DFT results

| Compound | Space group | Case | Theory | V/N [A^3/atom] | measured |
|---|---|---|---|---|---|
| wurtzite AlN | P63mc, hexagonal | -1.6% (11-20) biaxial strain | vdW-DF2 | 10.8 | unstrained AlN (P63mc): volume 10.43 Å³/atom (diffraction) |
| CuAl5 | Pmmm | - | mBEEF | 15.0 | - |
| hexagonal diamond Sn | - | -0.5% (0001) biaxial strain | DFT-HSE06 | 34.9 | unstrained Sn (I41/amd): volume 27.06 Å³/atom (298 K, diffraction) |
| HRhS2 | Pmn21, orthorhombic | - | BEEF-vdW | 17.4 | - |
| AsGa2N | P-4m2, tetragonal | - | optPBE-vdW | 17.2 | - |
| Cd3STe2 | Cm, monoclinic | - | HISS | 31.3 | - |
| Ni2SnZr2 | Cmmm, orthorhombic | - | DFT-r2SCAN | 17.6 | Ni2SnZr2 (P4/mbm): volume 17.05 Å³/atom (diffraction) |
| Ca5NbO6 | C2/m, monoclinic | +1.2% [100] uniaxial strain | DFT-HSE06 | 13.2 | - |